Calculated properties

crystal  space group  case  experiment  functional  remark  result
NiAu3  I4/mmm  -  -  r²SCAN  -  lattice parameter along the a axis 4.005 Å; c-axis lattice parameter 15.75 Å
Ta2V2GeSi  P4mm  Sb substituting for Ge, 1 in 4  -  r²SCAN  -  lattice parameter along the a axis 3.592 Å; c-axis lattice parameter 7.054 Å; avg. dopant–NN distance (9 neighbors) 2.714 Å; change in average atomic volume 2.297 %
fcc Fe  Fm-3m  Sb substituting for Fe, 1 in 27  -  r²SCAN  -  lattice parameter along the a axis 3.676 Å; avg. dopant–NN distance (12 neighbors) 2.637 Å; change in average atomic volume 1.862 %
La-Fe-Al compound LaFe₅Al₇  C2  substitutional Co impurity at the Fe site (CoFe) (next to 7 Al and 3 Fe), 1 of 10 replaced  -  GGA-PBEsol  -  lattice parameter along the a axis 9.985 Å; lattice constant b 8.674 Å; c-axis lattice parameter 4.969 Å; avg. dopant–NN distance (10 neighbors) 2.551 Å; change in average atomic volume -0.194 %
GeSeSnTe  Cc  -  -  GGA-PBEsol  -  lattice parameter along the a axis 8.615 Å; lattice constant b 8.446 Å; c-axis lattice parameter 7.326 Å; density ρ 6.112 g cm⁻³; mean distance to the closest neighbouring atom 2.738 Å; β (conventional cell) 125.8 deg
AlCTa₂ MAX phase  -  substitutional Sn impurity at the Al site (SnAl), 1 of 8 replaced  -  r²SCAN  -  lattice parameter along the a axis 3.089 Å; c-axis lattice parameter 13.97 Å; avg. dopant–NN distance (12 neighbors) 2.993 Å; change in average atomic volume 1.039 %
S₃SeVW  P3m1  substitutional Sb impurity at the S site (Sb_S) (site 1 of 6), 1 of 18 replaced  -  r²SCAN+D3(BJ)  -  lattice parameter along the a axis 3.209 Å; c-axis lattice parameter 25.05 Å; avg. dopant–NN distance (3 neighbors) 2.770 Å; change in average atomic volume 1.684 %
AgGaSTe  Cc  In substituting for Ga, 1 in 8  -  r²SCAN  -  lattice parameter along the a axis 8.582 Å; lattice constant b 8.613 Å; c-axis lattice parameter 6.965 Å; avg. dopant–NN distance (4 neighbors) 2.637 Å; change in average atomic volume 1.484 %
AlAs₃In₃P  Pmm2  substitutional Hg impurity at the Al site (HgAl), 1 of 4 replaced  -  r²SCAN  -  lattice parameter along the a axis 4.224 Å; lattice constant b 4.207 Å; c-axis lattice parameter 11.97 Å; avg. dopant–NN distance (4 neighbors) 2.625 Å; change in average atomic volume 1.299 %
Pd-Cu compound Pd₂Cu₁₃  P1̄  substitutional Ag impurity at the Pd site (AgPd), 1 of 4 replaced  -  r²SCAN  -  lattice parameter along the a axis 5.706 Å; lattice constant b 5.799 Å; c-axis lattice parameter 6.285 Å; avg. dopant–NN distance (12 neighbors) 2.621 Å; change in average atomic volume 0.607 %
As₄CdGe₂Zn  I4̄  substitutional Ga impurity at the Ge site (GaGe) (site 2 of 2), 1 of 8 replaced  -  r²SCAN  -  lattice parameter along the a axis 5.800 Å; c-axis lattice parameter 11.36 Å; avg. dopant–NN distance (4 neighbors) 2.454 Å; change in average atomic volume -0.126 %
Nb-Pd compound NbPd₂  Immm  -  -  r²SCAN  -  lattice parameter along the a axis 2.829 Å; lattice constant b 3.925 Å; c-axis lattice parameter 8.417 Å
HfAu2In  Fm-3m  Zn substituting for In, 1 in 8  -  r²SCAN  -  lattice parameter along the a axis 6.711 Å; avg. dopant–NN distance (8 neighbors) 2.776 Å; change in average atomic volume -1.066 %
titanium nickel germanide TiNiGe  Pnma  -  a = 6.244, b = 3.747, c = 7.147 Å (powder, experimental cell quoted from ICSD 53862, on the paper's own axes), density 7.11 g/cm³ (NiTiSi type, 293 K, X-ray density, X-ray diffraction)  r²SCAN  -  lattice parameter along the a axis 6.232 Å; lattice constant b 3.725 Å; c-axis lattice parameter 7.097 Å; density ρ 7.225 g cm⁻³; mean distance to the closest neighbouring atom 2.437 Å; separation of the closest pair of atoms 2.353 Å
Ag2ZnSiO4  Pc  -  a = 5.42 Å (powder X-ray diffraction, on the paper's own axes)  r²SCAN  -  lattice parameter along the a axis 5.484 Å; lattice constant b 5.448 Å; c-axis lattice parameter 8.792 Å
indium gallium aluminum selenide InGa₃Al₄Se₈  P3m1  substitutional Pb impurity at the Ga site (PbGa) (site 3 of 3), 1 of 9 replaced  -  r²SCAN+D3(BJ)  -  lattice parameter along the a axis 3.804 Å; c-axis lattice parameter 32.70 Å; avg. dopant–NN distance (4 neighbors) 2.792 Å; change in average atomic volume 1.450 %
Al₂Ga₄P₃Sb₃  Cm  -  -  r²SCAN  -  lattice parameter along the a axis 13.55 Å; lattice constant b 4.100 Å; c-axis lattice parameter 11.64 Å
USbTe  P4/nmm  Hf substituting for U, 1 in 8  -  GGA-PBEsol  -  lattice parameter along the a axis 4.230 Å; c-axis lattice parameter 8.804 Å; avg. dopant–NN distance (9 neighbors) 3.071 Å; change in average atomic volume -1.076 %
chromium titanium zirconium nitride CrTiZrN₃  I4mm  -  -  r²SCAN  -  lattice parameter along the a axis 3.109 Å; c-axis lattice parameter 12.94 Å; density ρ 6.192 g cm⁻³; mean distance to the closest neighbouring atom 2.060 Å; separation of the closest pair of atoms 1.973 Å
MgTiF6  R-3  -  -  r²SCAN  doubtful: the cell may not be fully relaxed  lattice parameter along the a axis 5.424 Å; c-axis lattice parameter 13.31 Å
TiRh3In2  P4/mmm  Hf substituting for Ti, 1 in 4  -  r²SCAN  -  lattice parameter along the a axis 3.124 Å; c-axis lattice parameter 9.974 Å; avg. dopant–NN distance (8 neighbors) 2.691 Å; change in average atomic volume 1.293 %
Heusler FeCo2Ge  Fm-3m  Re substituting for Fe, 1 in 8  -  GGA-PBEsol  -  lattice parameter along the a axis 5.675 Å; avg. dopant–NN distance (8 neighbors) 2.513 Å; change in average atomic volume 1.300 %
L12 TaCo3  Pm-3m  W substituting for Ta, 1 in 8  -  r²SCAN  -  lattice parameter along the a axis 3.595 Å; avg. dopant–NN distance (12 neighbors) 2.516 Å; change in average atomic volume -0.464 %
yttrium ruthenium oxide Y₃RuO₇  C222₁  substitutional Zr impurity at the Y site (ZrY) (6-fold site), 1 of 12 replaced  -  r²SCAN  not the ground state  lattice parameter along the a axis 7.436 Å; lattice constant b 10.39 Å; c-axis lattice parameter 7.313 Å; avg. dopant–NN distance (6 neighbors) 2.154 Å; change in average atomic volume -0.627 %